[rev-vdW-DF2] SnGa₂Si₃O₁₁ (space group P1): cell volume per atom = 14 Å³ per atom
[r2SCAN+SOC] C₃H₉Br₂IS (space group C2/c), pressure: 4 GPa: cell volume per atom = 12 Å³ per atom; vs expt.: C3H9Br2IS (C2/c) at ambient pressure: volume = 15.46 Å³/atom (293 K, diffraction)